First-principles data

With r2SCAN+DMFT at 600 K with a fixed double counting, we obtain for Fe₂Be (space group No. 140) a DMFT magnetic-ion character of the band-edge states (lesser of the two edge values, 0 if there is no gap or a broad band defines it) of 0.00 %.
Calculations on ZrTi₄N (space group No. 15) with r²SCAN yield a bulk elastic modulus of 135 GPa.
With r²SCAN, we obtain for B1 NbC a mass density of 7.74 g/cm^3, an energy relative to the most stable decomposition products of 7 meV atom⁻¹, an E_coh of 7.66 eV atom⁻¹ and a DOS(EF) of 0.35 per eV per atom. Experiment gives it a density of 7.85 g/cm³ (face-centred cubic) and a cohesive energy of 8.17 eV per atom (cubic, atomization energy from thermochemical data at 298 K).
With r²SCAN, we obtain for Cs₃Mg₂H₇ (space group No. 139) a formation enthalpy of -0.3 eV atom⁻¹.
Calculations on Hf₅AgSb₃ (space group No. 193) (NSP calculation) with r²SCAN yield an elastic shear modulus of 62.9 GPa and an elastic modulus (E) of 163 GPa.
With r2SCAN+U, we obtain for Dy2NiMnO6 (space group P21/c) a mean atomic volume of 11 Å^3/atom.
Calculations on Zr₅ZnSn₃ (space group No. 193) with r²SCAN yield a mean atomic volume of 21 Å^3/atom.
Calculations on pyrite-type PdAs₂ with r2SCAN+rVV10 yield a magnetization M of 0.0 μB per atom.
Calculations on Ag₂MgSiTe₄ (space group No. 121) with r2SCAN+rVV10 yield a mean atomic volume of 31 Å^3/atom.
With r2SCAN+rVV10, we obtain for 2H-MoSe₂ a formation enthalpy of -0.7 eV atom⁻¹. Experiment gives MoSe2 (P63/mmc) a formation enthalpy of -234.2 kJ/mol (powder, 298.15 K, fluorine-combustion calorimetry).
With HSE06, we obtain for Sn₃Se₄ (space group No. 65) a calculated energy gap of 0.0 eV.
Calculations on Hf₃Ni₄As₄ (space group No. 6) with PBEsol+DMFT at 600 K with a fixed double counting, paramagnetic yield a paramagnetic DMFT band gap of 0.0 eV, a DMFT mass enhancement 1/Z of 1.15, a DMFT Sommerfeld coefficient per mole of formula units of 3.8 mJ/(mol K²), a maximum instantaneous local moment along a single axis (DMFT) of 1.00 μ_B and a largest long-lived local moment along one axis in paramagnetic DMFT of 0.04 μ_B.